AuIF6 (Fm-3m) was studied in r2SCAN (remark: doubtful: it includes the strain energy of another functional's geometry), where its total energy with respect to the Immm structure equals 0.010 meV atom⁻¹.
Cs4CdZnSi2 (C2/m) was studied in HSE06, where its computed energy band gap equals 0.85 eV.
SrCs2ClI3 (Immm) was studied in PBEsol, where its heat of formation equals -1.91 eV/atom.
Within rVV10, C18H4Br4N4S4 (P-1) is found to have an isotropic shear modulus μ (Hill approximation) of 8.24 GPa, a polycrystalline Young's modulus (Hill) of 21.57 GPa and a VRH Poisson's ratio of 0.308.
Ag2Au5Mg (I4/mmm) (under biaxial strain of +1.5% in the (100) plane, other dimensions fixed) was studied in MS-B86bl, where its DOS within ~0.2 eV of EF equals 0.291 states/eV per atom.
Within EAM (force field), Cu2Co2MoTi3 (P4mm) (remark: without LO-TO splitting) is found to have an ω_max(Γ) of 301 cm^-1.
Within r²SCAN+SOC, GeSn4S2Te3 (I4/mmm) is found to have a computed energy band gap of 0.00 eV.
Within r2SCAN, BiPd2SbAs2 (P21) is found to have a heat of formation of -0.29 eV/atom.
Within r2SCAN, MgPo (F-43m) is found to have a density ρ of 5.253 g/cm³, a mean nearest-neighbour distance of 2.882 Å, a length of lattice vector a of 6.657 Å and an average Mg-site bond length (4 nearest neighbors) of 2.882 Å. When MgPo (NiAs type, P63/mmc) is measured, the density is 6.7 g/cm³ (calculated from lattice parameters).
Zn6Si2NF (Fm-3m) was studied in HSE06, where its computed energy band gap equals 0.00 eV.
Within PBEsol, TiZr2Ru4Ge2Si2 (Immm) is found to have an atomic volume of 15.5 Å^3/atom.
Within HSEsol, AsF3 (Ama2) is found to have a computed energy band gap of 6.76 eV.
C10H22MnN4O16P4 (P-1) (under 7.5 GPa) was studied in rev-vdW-DF2+U, where its net magnetization equals 0.09 μB per atom.
Within HSE06, Sn2ZrPbO6 (P4mm) (at 2.5 GPa) is found to have a computed min. direct gap of 3.313 eV.
Within LDA, Sc3Te2Se2 (C2/m) is found to have a DOS within ~0.2 eV of EF of 0.351 states/eV per atom.
Sn2Cd4STe5 (P3m1) was studied in r2SCAN, where its DOS within ~0.4 eV of EF equals 0.144 states/eV per atom.
Within LDA, Sr2SBr2 (R-3m) is found to have an atomic volume of 29.6 Å^3/atom.
CdAu2GeS4 (Pmn21) ((100)-plane biaxial strain: +0.8%) was studied in HSE06, where its computed min. direct gap equals 2.324 eV.
Within HSEsol, a two-dimensional crystal of Na2BrI (in the Ag2BrI lattice) is found to have a computed min. direct gap of 4.373 eV.
C2H6Zn (P21/c) was studied in r²SCAN+D3(BJ) (remark: doubtful: two programs disagree under rVV10), where its atomic volume equals 9.3 Å^3/atom. Experiment gives it a volume of 10.61 Å³/atom (150 K, diffraction).
ThNF (R-3m) was studied in HSE06, where its stiffness matrix element C13 equals 90.73 GPa, its stiffness matrix element C33 equals 206.9 GPa, its stiffness matrix element C44 equals 69.05 GPa, its VRH Poisson's ratio equals 0.296, its vL (polycrystal) equals 4.972 km s⁻¹ and its aggregate shear-wave velocity VS equals 2.674 km s⁻¹.
Within r²SCAN+rVV10, MoTiS2Te2 (P-6m2) (in the ZrMoS2Te2 lattice) is found to have a mean nearest-neighbour distance of 2.622 Å and an average Ti-site bond length (6 nearest neighbors) of 2.515 Å.
CoSi2 (C2/m) (in the CoGe2 lattice) was studied in HSE06, where its computed energy band gap equals 0.00 eV.
PdLi2Sr (Cmcm) was studied in SOGGA, where its heat of formation equals -0.23 eV/atom.
Within r2SCAN, Zn3BeSe4 (P-43m) (ε_[001] = +1.5%, uniaxial) is found to have a hole effective mass mh* harmonically averaged over directions of 0.372 m_0, an energy relative to the unstrained structure of 0.930 meV atom⁻¹ and a uniaxial tensile stress (negative in compression) of 0.950 GPa.
Within r2SCAN, ZnIrCrTi (F-43m) (moments aligned ↑↑↓↓) is found to have a computed energy band gap of 0.21 eV.
4H-Ge (P63/mmc) (shear strain of +1.5% between the [11-20] and [1-100] directions) was studied in r²SCANh (remark: doubtful: the k-mesh, or the interpolation on it, may be too coarse), where its reflectivity at 589 nm equals 41.43 % and its real part of the complex refractive index at 589 nm equals 4.574. Experiment gives unstrained Ge (amorphous) a refractive index of 4 (long-wavelength limit).
C2H8N6NiS2 (P21/c) was studied in r²SCAN+rVV10, where its distance from sulfur to the closest atom in its first coordination shell equals 1.762 Å and its maximum first-shell S–neighbour separation r_max equals 1.762 Å.
Within LDA (VWN), CdAu4Ca5 (P4/mmm) (remark: doubtful) is found to have a DOS within ~0.2 eV of EF of 0.675 states/eV per atom.
Pd6Fe5Ge (Immm) (in the Fe5Ni6Ge lattice) was studied in r2SCAN, where its mean nearest-neighbour distance equals 2.472 Å and its average Pd-site bond length (12 nearest neighbors) equals 2.521 Å.
Rh2Cd2RbKCl12 (C2) was studied in PBEsol, where its heat of formation equals -1.14 eV/atom.
Al4NiCoRu2 (P4mm) was studied in LDA, where its DOS within ~0.2 eV of EF equals 0.555 states/eV per atom.